## InBr3 in C2/m, sheet, 2 layers
rev-vdW-DF2 results
electron affinity χ: 4.80 eV

## wurtzite InP in P63mc, Mo substituting for In, 1 in 18
DD-PBE0 results
remark: doubtful
calculated width of the largest electronic gap close to E$_{F}$: 0.535 eV
calculated energy of the lowest unoccupied state relative to the highest occupied state: 0.535 eV
measured: InP (P63mc): band gap = 1.42 eV (nanostructure, 300 K, photoluminescence)

## orthorhombic Zr$_{3}$GeO(110) surface in Cmcm, 10.1 Å thick film
DFT (PBEsol) results
vacuum work function: 3.63 eV

## VWS4 in Cm, sheet, layer number N = 1
rev-vdW-DF2 results
vacuum work function: 6.05 eV

## CuIr3In8 in Pm-3m
hybrid DFT (HSE06) results
atomic volume: 21.3 A^3/atom

## cubic V$_{3}$Ru(110) surface in Fm-3m, 4.2 Å thick film
DFT (PBEsol) results
vacuum work function: 4.65 eV

## rhombohedral BeCd$_{3}$TeSe$_{3}$ in R3m
DFT (PBEsol) results
polycrystalline P-wave velocity: 3.779 km s⁻¹
polycrystalline transverse sound velocity: 1.865 km s⁻¹
Debye temperature from elastic constants: 209.5 K

## hexagonal TlBr in P6$_{3}$/mmc, $\mathrm{Pb_{Tl}}$ center, 1 of 18 replaced
DFT (r2SCAN) results
unit-cell edge length a: 4.477 Å
cell length c: 8.408 Å
mean dopant–neighbour distance over the 6 closest atoms: 3.124 Å
relative change in volume per atom: -1.594 %